Calculated properties

- Co2In9K (P6/mmm), pressure: 0.5 GPa: DFT-r2SCAN volume 23.2 Å³/atom; vs measured: Co2In9K (P6/mmm) at ambient pressure: volume = 23.63 Å³/atom (293 K, diffraction)